Calculated properties

compound; symmetry; case; method; bulk modulus B [GPa]; measured
CuAlO2; R3m; -; rigid-ion Morse (force field); 205; CuAlO2 (R-3m): bulk modulus = 200 GPa (high-pressure X-ray diffraction)
wurtzite HgSe; P6_3mc, No. 186; on the lattice of CdSe; DFT-PBE; 50; unstrained HgSe (F-43m): bulk modulus = 53.8 GPa
Al; Fm-3m; -; WC; 85; bulk modulus = 75 GPa (adiabatic)
TiWAl2Ni2; Imm2; -; MACE-MPA-0 (machine-learned potential); 204; -
Al2AsBi; P3m1, No. 156; on the lattice of Al2AsSb; DFT-r2SCAN; 68; -
In2As2AlP5; R3m, No. 160; -; GFN1-xTB (tight binding); 49; -
ordered In0.2Ga0.8As; I-4m2, No. 119; -; DFT-PBEsol; 66; -
CdCuO2; P3m1, No. 156; -; MACE-MPA-0 (machine-learned potential); 97; -